{"compound": "Pb5MgSe6", "space_group": "C2/m, No. 12", "method": "HSE06", "calculated band gap [eV]": 1.32}
{"compound": "InAl3N4", "space_group": "Pm", "system": "+3% biaxial strain in the (001) plane, other dimensions held", "method": "r2SCAN", "calculated band gap [eV]": 2.38}
{"compound": "Zr2AuGa3", "space_group": "R-3m, No. 166", "system": "+2.4% biaxial strain in the (11-20) plane", "method": "HSE06", "calculated band gap [eV]": 0.00}
{"compound": "Ca2PdAu3In2", "space_group": "P3m1", "system": "at 4 GPa", "method": "r²SCAN+SOC", "calculated band gap [eV]": 0.00}
{"compound": "C10Br22", "space_group": "P-1", "system": "-0.8% biaxial strain in the (100) plane", "method": "HSEsol", "calculated band gap [eV]": 0.00}
{"compound": "Ge2Bi2Se5", "system": "isolated sheet, -0.5% biaxial strain in its plane", "method": "sX-LDA", "calculated band gap [eV]": 0.97}
{"compound": "NOCl", "space_group": "Pnma", "system": "at 4 GPa", "method": "HSE06+D3", "calculated band gap [eV]": 2.69}
{"compound": "Hf3TiRh4Si4", "space_group": "Cm, No. 8", "method": "HSE12", "calculated band gap [eV]": 0.00}
{"compound": "Ba2FeTaO6", "space_group": "P4/mmm", "system": "on the lattice of Sr2FeTaO6", "method": "PBEsol", "calculated band gap [eV]": 0.00}
{"compound": "ilmenite-type zinc metatitanate", "space_group": "R-3, No. 148", "system": "+2% biaxial strain in the (0001) plane", "method": "HSE06", "calculated band gap [eV]": 4.78, "expt.": "unstrained ZnTiO3 (R-3): band gap = 3.06 eV"}
{"compound": "Cl (elemental chlorine)", "space_group": "Cmce, No. 64", "system": "at 6 GPa", "method": "GW (G0W0@HSE06)", "calculated band gap [eV]": 5.57}
{"compound": "rock-salt GeS", "space_group": "Fm-3m", "method": "r²SCAN+rVV10", "calculated band gap [eV]": 0.00, "expt.": "GeS (orthorhombic, Pnma): band gap = 1.65 eV (direct)"}
{"compound": "Li2ScGaSe2Te2", "space_group": "P1, No. 1", "method": "HSE06", "calculated band gap [eV]": 1.84}
{"compound": "Y4HfZr3O14", "space_group": "R-3m, No. 166", "system": "on the lattice of Y4HfTi3O14", "method": "PBE0", "calculated band gap [eV]": 5.06}
{"compound": "Ga2Te5 (digallium pentatelluride)", "space_group": "Cmc21, No. 36", "system": "-0.8% uniaxial strain along [100]", "method": "r²SCAN+D3(BJ)", "calculated band gap [eV]": 0.97, "expt.": "Ga2Te5 (I4/m): smallest direct gap = 1.36 eV (film, optical absorption corrected for scattering)"}
{"compound": "Y6Ru4ZnCd", "space_group": "P4/mmm, No. 123", "system": "-0.75% uniaxial strain along [001]", "method": "r2SCAN", "calculated band gap [eV]": 0.00}